Calculated properties

Formula, Space group, Method, Remark, ΔEf [eV atom⁻¹], experiment
Bi2O2Se, C2/c, BEEF-vdW, doubtful: it includes the strain energy of another functional's geometry, -0.9, "Bi2O2Se (I4/mmm): formation enthalpy = -438 kJ/mol (give or take 0.035, at 298 K, from decomposition pressures)"
BaMg6Ag2Au2, Amm2, PET-OMAD-S (machine-learned potential), -, -0.4, -
ordered AgZnAl0.75Ga0.25Te3, P1, DFT-r2SCAN, -, -0.4, -
MnCr3Co4Ge4, C2/m, PET-OMat-S (machine-learned potential), -, -0.1, -